DFT results

Hf2ZrNbO8 (Pmm2), +1.6% biaxial strain in the (001) plane by PBEsol → cell parameter a 3.619 Å, cell length b 7.235 Å, lattice constant c 5.066 Å, ρ_calc 8.377 g/cm3, mean distance to the closest neighbouring atom 2.071 Å, smallest first-neighbour distance of niobium 2.048 Å
LuOI (P4/nmm), -2% biaxial strain in the (001) plane by PBE+D3(BJ) (remark: without LO-TO splitting) → ω_max(Γ) 564 cm-1
ordered In0.5Ga1.5O3 (R3, No. 146), biaxial ε∥ = -1.6%, (0001) plane by PBE → calculated band gap 2.37 eV [experiment: In0.5Ga1.5O3 (alloy, monoclinic beta-Ga2O3 type (dominant), C2/m): band gap 4.55 eV (film)]
HfZrVN3 (Imm2, No. 44), biaxial ε∥ = +1%, (001) plane by PBEsol → total magnetic moment per atom 0.21 μ_B/atom
sodium bismuthate(V) (R3c, No. 161), starting from the R3c structure by WC (remark: doubtful: it includes the strain energy of another functional's geometry) → enthalpy of formation -1.13 eV atom⁻¹
Cd4ZnHgTe6 (Pm), +2.25% uniaxial strain along [010] by PBEsol → atomic volume 33.5 Å^3/atom
MgLiSn (F-43m, No. 216) by PET-OMAD-S (machine-learned potential) (remark: without LO-TO splitting) → ω_max(Γ) 374 cm-1
magnesium metagermanate (Cm, No. 8) by PBE (remark: doubtful: the gap is so narrow that the bands may be crossed or inverted) → calculated minimum direct energy gap 0.227 eV [experiment: MgGeO3 (Pbca): optical gap 5.68 eV (polycrystal, 295 K, diffuse reflectance)]
PtPdNi2Si4 (Pm, No. 6) by PBEsol → cell parameter a 5.343 Å, cell length b 3.428 Å, lattice constant c 5.787 Å, ρ_calc 8.322 g/cm3, mean distance to the closest neighbouring atom 2.320 Å, β (conventional cell) 90.05 degrees
AgGaSSe (Pm) by PBEsol → cell length b 3.771 Å, lattice constant c 10.34 Å, ρ_calc 6.379 g/cm3, β (conventional cell) 90.22 degrees
TaNbCN (P4/mmm, No. 123), biaxial ε∥ = -1.2%, (100) plane by BLYP → electronic DOS in a window of about ±0.2 eV centered on the Fermi energy 0.442 states/eV per atom, Fermi velocity averaged over the Fermi surface 7.759 10⁵ m/s, strain energy 5.796 meV/atom, average in-plane stress (tensile positive) -6.495 GPa
aluminum antimonide (Cmcm, No. 63), +1.5% uniaxial deformation along [010] by r2SCAN+D3(BJ)+SOC (remark: doubtful: it relaxed to a cell whose proportions differ from the given one's by over 8%) → atomic volume 24.3 Å^3/atom [experiment: unstrained AlSb (F-43m): volume 28.86 Å³/atom (diffraction)]
Pt3Fe5 (P4mm, No. 99), under 12 GPa pressure by PBEsol → total magnetic moment per atom 1.62 μ_B/atom
elpasolite Rb2KInF6, biaxial ε∥ = +3.6%, (001) plane by PBE → electron effective mass m* 0.57 m0
Hf3ZrC2N2 (I4/mmm), -0.75% biaxial strain in the (001) plane by r2SCAN → electronic DOS in a window of about ±0.2 eV centered on the Fermi energy 0.209 states/eV per atom, strain energy 2.919 meV/atom, average in-plane stress (tensile positive) -4.997 GPa
Li2PbSnTe4 (I-4) by PBEsol → frequency of the lowest Γ-point optical mode (negative values denote imaginary frequencies) 17.23 cm-1
CaCr2Ga2O7 (C2/c, No. 15) by r2SCAN → total magnetic moment per atom 0.50 μ_B/atom
Pt2ZnAg (P4/mmm, No. 123), biaxial ε∥ = -2%, (001) plane by MACE-MPA-0 (machine-learned potential) → atomic volume 15.4 Å^3/atom
SnGe5C2 (P3m1) by optB86b-vdW → electronic DOS in a window of about ±0.2 eV centered on the Fermi energy 0.239 states/eV per atom
titanium monosilicide (F-43m, No. 216), under 12 GPa pressure by MACE-MPA-0 (machine-learned potential) → atomic volume 21.2 Å^3/atom
Ti2ZrCN2 (I4/mmm, No. 139), -4.5% biaxial (110) strain at constant perpendicular cell length by PBEsol → electronic DOS in a window of about ±0.2 eV centered on the Fermi energy 0.338 states/eV per atom, strain energy 109.6 meV/atom, average in-plane stress (tensile positive) -41.73 GPa
ordered Ba0.5Sr0.5ZrO3 (Amm2, No. 38) by LDA (remark: doubtful: it includes the strain energy of another functional's geometry) → enthalpy of formation -3.79 eV atom⁻¹
SnSi5 (P3m1, No. 156) by PBE0 (remark: doubtful: the step to a band edge, which was taken from another method's bands, may not hold here) → calculated band gap 1.51 eV
La2RuAlO6 (R-3, No. 148) by PET-OMat-S (machine-learned potential) → C44 69.67 GPa, polycrystalline Poisson's ratio ν (Hill average) 0.344, polycrystalline P-wave velocity 6.166 km s⁻¹, transverse wave speed cT in a polycrystalline solid 3.006 km s⁻¹, ΘD (elastic) 440.4 K
copper by revPBE → C44 73.50 GPa, polycrystalline Poisson's ratio ν (Hill average) 0.334, polycrystalline P-wave velocity 4.715 km s⁻¹, transverse wave speed cT in a polycrystalline solid 2.356 km s⁻¹, ΘD (elastic) 340.8 K [experiment: C44 75.4 GPa (single crystal, 298 K, adiabatic), Poisson's ratio 0.343 (rolled), longitudinal speed of sound 5 km/s (298 K), transverse speed of sound 2243 m/s, or 2.243 km/s (polycrystal, unstressed, polarized parallel to later stress axis, EMAR), Debye temperature 342 K (from elastic constants)]
ordered NiSe0.5S0.5 (P-6m2, No. 187) by LDA (remark: doubtful: the average over energy may be far from the value at the Fermi level itself, and can even change the other way) → electronic DOS in a window of about ±0.2 eV centered on the Fermi energy 0.608 states/eV per atom
YTiO3 (Pm-3m) by vdW-DF2 (remark: doubtful: it includes the strain energy of another functional's geometry) → enthalpy of formation -3.33 eV atom⁻¹
Na2NdMnP2 (C2/c) by PBE → enthalpy of formation -0.50 eV atom⁻¹
Fe2CoNi (P4/mmm, No. 123), in the unit cell of Fe2CoPd by PET-OMat-S (machine-learned potential) (remark: without LO-TO splitting) → ω_max(Γ) 228 cm-1
ordered Ge1.5Si1.5N4 (P31c, No. 159), biaxial ε∥ = +3%, (0001) plane by GLLB-SC (remark: doubtful) → harmonic mean of the directional hole effective masses 1.327 m0
NaCl-type silver(I) chloride by PBEsol → εs 12.2 [experiment: static permittivity 11.2 (298 K)]
ordered Ga0.8In0.2N (Immm, No. 71) by LDA (remark: doubtful: it includes the strain energy of another functional's geometry) → enthalpy of formation -0.24 eV atom⁻¹